First-principles data

* Gd<sub>2</sub>Rh<sub>3</sub>Al intermetallic (R-3m): rVV10+U total magnetic moment per atom 2.38 μ_B/atom
* BeAg2SnS4 (I-42m): DFT-PBEsol (remark: without LO-TO splitting) ω<sub>max</sub>(Γ) 556 cm⁻¹
* lanthanum gallium nitride (LaGaN<sub>2</sub>) (P3<sub>1</sub>21), -3.6% uniaxial strain along [0001]: DFT-PBEsol calculated electronic band gap 2.76 eV
* Ga<sub>3</sub>BN<sub>3</sub>P (Cm): hybrid DFT (HSE06) (remark: doubtful) calculated E<sub>g</sub> (direct) 0.609 eV
* TlGaSeTe (P-6m2), -3% biaxial strain in the (0001) plane: rev-vdW-DF2 volume per atom 30.1 Å³/atom
* Ru<sub>2</sub>Ni<sub>2</sub>Ge<sub>3</sub>Si (Pm): DFT (LDA) density of states N(E) averaged over approximately E<sub>F</sub> ± 0.2 eV 0.362 states/eV per atom
* TaTi<sub>2</sub>Mo<sub>13</sub> intermetallic (P4/mmm): PET-MAD-S 1.6 (machine-learned potential) Voigt–Reuss–Hill shear modulus 85.15 GPa, VRH-averaged elastic modulus E 219.8 GPa, C<sub>11</sub> 316.8 GPa, C<sub>12</sub> 103.9 GPa, C<sub>13</sub> 104.8 GPa, C<sub>33</sub> 316.4 GPa
* Ge<sub>5</sub>SSe<sub>3</sub>Te (I4mm): DFT (r2SCAN) calculated density 5.398 g cm⁻³, average distance from each atom to its closest neighbor 2.562 Å, lattice parameter along the a axis 4.019 Å, lattice constant c 28.93 Å, Ge-site bond length averaged over the 6 nearest neighbours 2.873 Å
* Ba4AsI5 (Immm): DFT (r2SCAN) calculated electronic band gap 1.77 eV
* TiCo<sub>2</sub>Al intermetallic (P4/mmm): DFT (r2SCAN) formation energy from the elements -0.45 eV per atom; vs experiment: TiCo2Al (Fm-3m): formation enthalpy -220 kJ/mol, or -0.57 eV/atom (powder, 298 K, high-temperature direct synthesis calorimetry)
* Ba<sub>4</sub>CoNi<sub>3</sub>Ga<sub>8</sub> intermetallic (Cm): DFT-PBEsol volume per atom 21.1 Å³/atom
* magnesium cadmium telluride (MgCd<sub>3</sub>Te<sub>4</sub>) (I-42m): hybrid DFT (HSE06) volume per atom 34.9 Å³/atom
* WFePt<sub>6</sub> intermetallic (P4/mmm): HISS density of states N(E) averaged over approximately E<sub>F</sub> ± 0.4 eV 0.510 states/eV per atom, largest single-site spin moment (m<sub>max</sub>) 3.648 Bohr magnetons
* Ti<sub>2</sub>Ir<sub>2</sub>Co<sub>2</sub>ZnGa (P-4m2): PET-OMat-S (machine-learned potential) bulk elastic modulus 197 GPa
* TaW<sub>7</sub> intermetallic (P4/mmm), -1% biaxial strain in the (100) plane: GFN1-xTB (tight binding) E<sub>strain</sub> 6.619 meV per atom, ⟨σ<sub>∥</sub>⟩ (tension positive) -6.733 GPa
* HfTiZr<sub>4</sub>In<sub>4</sub> intermetallic (P4/m): DFT-PBEsol transverse acoustic velocity v<sub>T</sub> in polycrystalline form 2.711 km s⁻¹, Debye temperature from elastic wave velocities 321.3 K
* tetragonal Pb<sub>3</sub>O<sub>4</sub>: WC calculated electronic band gap 1.08 eV; vs experiment: band gap 2.25 eV (red lead)
* CsRbNaYCl<sub>6</sub> (F-43m), -0.8% biaxial strain in the (001) plane: DFT (r2SCAN) conduction-band effective mass 1.46 m0
* CuGeP<sub>2</sub> (Fdd2): DFT-PBEsol volume per atom 18.5 Å³/atom
* La3LuRu4Sn2 (Amm2), on the lattice of La3LuNi4Sn2: DFT-PBEsol calculated electronic band gap 0.00 eV
* Ba2H3Br (P-3m1): DFT (r2SCAN) formation energy from the elements -1.20 eV per atom
* Cs6OSe2 (P-3m1), at 1.5 GPa: RS-DDH calculated E<sub>g</sub> (direct) 3.670 eV
* chromium cobalt palladium nitride (CrCo<sub>2</sub>PdN) (P4/mmm): DFT (LDA) (remark: doubtful) formation energy from the elements -0.20 eV per atom
* C<sub>4</sub>H<sub>12</sub>F<sub>4</sub>O<sub>2</sub>Se<sub>2</sub>Sn<sub>2</sub> (P-1), +1.2% uniaxial strain along [100]: r2SCAN+D3(BJ) calculated E<sub>g</sub> (direct) 4.248 eV